Formula & Space group & System & Theory & Remark & Result & observed \\
\hline
IrGe & Pnma & interstitial Cl & r2SCAN meta-GGA & - & Δμ$_{tot}$ of the cell upon incorporation of a single Cl atom 0.00 μ_B & - \\
CrGeTe$_{3}$ & R-3, no. 148 & (0001) facet & r2SCAN+rVV10 & - & E$_{surf}$ 0.1 J/m2 & - \\
Rb$_{16}$K$_{7}$InRh$_{8}$Cl$_{48}$ & P-3m1, no. 164 & - & r2SCAN meta-GGA & - & bulk modulus K 10 GPa & - \\
Cu$_{2}$MgSiSeS$_{3}$ & Cm, no. 8 & - & HSE06 hybrid DFT & - & volume per atom 20 Å³ per atom & - \\
Ag2PdF4 & I4/mmm & - & r2SCAN meta-GGA & - & calculated density 6.30 g cm⁻³; energy above the convex hull of competing phases 39 meV atom⁻¹; cohesive energy 3.16 eV per atom & - \\
Rb$_{2}$TiTe$_{2}$Se & C2/c, no. 15 & - & r2SCAN+rVV10 & - & volume per atom 37 Å³ per atom & - \\
La3YO6 & R-3 & - & HSE06 hybrid DFT & - & theoretical electronic band gap 5.4 eV & - \\
Sc$_{4}$Se$_{3}$S & Cmmm, no. 65 & (010) facet & r2SCAN meta-GGA & - & E$_{surf}$ 0.5 J/m2 & - \\
Zn$_{3}$Al$_{2}$Te$_{6}$ & R3, no. 146 & - & r2SCAN meta-GGA & - & electronic part of the relative permittivity at the r²SCAN level 7.38 & - \\
barysilite-type Pb$_{3}$Si$_{2}$O$_{7}$ & - & - & r2SCAN meta-GGA & - & net magnetization 0.0 μB per atom & - \\
Sr$_{7}$AgTi$_{6}$Ir$_{2}$O$_{24}$ & P1, no. 1 & - & HSE06 hybrid DFT & - & volume per atom 12 Å³ per atom & - \\
Ta2MoIr & Fm-3m & - & r2SCAN meta-GGA & - & shear modulus G 122 GPa; Young's modulus E 318 GPa & - \\
PdSi$_{64}$ & P-43m, no. 215 & - & r2SCAN meta-GGA & - & formation energy 0.0 eV per atom & - \\
V$_{3}$MoO$_{6}$ & R3, no. 146 & - & r2SCAN+U+rVV10 & - & net magnetization 0.0 μB per atom & - \\
Cu$_{2}$ZnGeTe$_{2}$S$_{2}$ & C2, no. 5 & - & HSE06 hybrid DFT & - & theoretical electronic band gap 1.0 eV & - \\
In$_{5}$P$_{3}$Te$_{3}$ & Cm, no. 8 & (010) facet & r2SCAN+rVV10 & - & E$_{surf}$ 0.6 J/m2 & - \\
RbV$_{3}$O$_{8}$ & P2$_{1}$/m, no. 11 & - & r2SCAN meta-GGA & - & formation energy -2.5 eV per atom & - \\
Zr$_{6}$ON$_{2}$ & Pnnm, no. 58 & (010) facet & r2SCAN meta-GGA & - & work function Φ 3.3 eV & - \\
defect chalcopyrite CdGa$_{2}$Se$_{4}$ & - & - & HSEsol & - & formation energy -0.7 eV per atom & - \\
Ag$_{2}$InAlSe$_{4}$ & I-4, no. 82 & - & r2SCAN+rVV10 & - & theoretical electronic band gap 1.0 eV & - \\
Zr7Pt3 & P63mc & (10-10) surface & r2SCAN meta-GGA & on (10−10), S nearest to Zr, H to Pt & ΔE‡_diss(H$_{2}$S*, r²SCAN) 0.12 eV; H$_{2}$S dissociation TS energy (r2SCAN) -0.961 eV & - \\
Li$_{4}$PdSn & P3m1, no. 156 & (10-10) facet & r2SCAN meta-GGA & - & E$_{surf}$ 0.6 J/m2 & - \\
CaTiO$_{3}$ & R-3, no. 148 & (0001) facet & r2SCAN meta-GGA & - & E$_{surf}$ 1.0 J/m2 & - \\
AlB2-type ZrB$_{2}$ & - & (10-11) facet & r2SCAN meta-GGA & - & work function Φ 4.1 eV & ZrB2 (P6/mmm): work function = 3.69 eV (extrapolated to 0 K from linear high-temperature dependence) \\
Nd$_{3}$N$_{2}$SeBr & Pnma, no. 62 & - & the study of doping limits (r2SCAN, against HSE06's band edges) & - & n-type doping limit below the CBM 0.17 eV; p-type doping limit relative to the valence band maximum 1.08 eV; minimum of the electron and hole doping limits 0.17 eV & - \\
2H-InAs & - & interstitial Ca & the study of a defect (r2SCAN+rVV10, against HSE06's band edges) & - & formation energy of the defect with the Fermi level at mid-gap, under growth conditions that favour it 0.82 eV; ΔE$_{f}$ of the interstitial (E$_{F}$ at mid-gap, μ of the pure element) -1.63 eV & - \\
Y2Ni2Al & Immm & (001) surface & RPA, on RPBE's structures & - & RPA adsorption energy of CO -1.07 eV & - \\
half-Heusler NiZnSb & - & interstitial C & r2SCAN meta-GGA & - & relaxation volume of one C interstitial 16.1 Å3; Δμ$_{tot}$ of the cell upon incorporation of a single C atom 0.00 μ_B & - \\
CaSnSe2 & P4/mmm & neutral Se vacancy & r2SCAN meta-GGA & - & total magnetic moment change ΔM upon vacancy formation 0.00 μ_B & - \\
C54 TiGe$_{2}$ & - & (101) facet & r2SCAN+rVV10 & - & work function Φ 4.4 eV & - \\
CuInSnS4 & I-4 & - & DD-r2SCANH with spin-orbit coupling & - & theoretical electronic band gap 1.9 eV & CuInSnS4 (I-4): band gap = 1.4 eV (nanostructure, UV-vis absorption) \\
UPt$_{2}$Ga & P6$_{3}$/mmc, no. 194 & interstitial H & r2SCAN meta-GGA & - & binding energy for single-H insertion -0.05 eV; relaxation volume of one H interstitial 4.4 Å3; Δμ$_{tot}$ of the cell upon incorporation of a single H atom 0.08 μ_B & - \\